DFT results

Q: What does r²SCAN+U give for Sr2CrOsO6 (R-3)?
A: The net spin moment is 0.00 μB per atom.
As measured, it has a saturation moment per atom of 0.022 μB (polycrystal, 4.5 K, vibrating-sample magnetometry up to 35 T).

Q: What does r2SCAN give for Na5Li(O2)3 (R3m)?
A: The net spin moment is 0.00 μB per atom.

Task: estimate the PBE result for SrMgO2 (P63/mmc).
Answer: net spin moment 0.00 μB per atom

Task: estimate the PBE result for SrHgO2 (P63/mmc).
Answer: net spin moment 0.00 μB per atom

Task: estimate the r2SCAN result for AlB2-type WB2 (P6/mmm).
Answer: net spin moment 0.00 μB per atom

Task: estimate the r²SCAN+rVV10 result for Li2V4O11 (C2/m).
Answer: net spin moment 0.00 μB per atom

Q: What does HSE06 give for LaAuO3 (Ama2)?
A: The net spin moment is 0.00 μB per atom.

Q: What does r²SCAN+rVV10 give for Ag2BiSbSe4 (R-3m)?
A: The net spin moment is 0.00 μB per atom.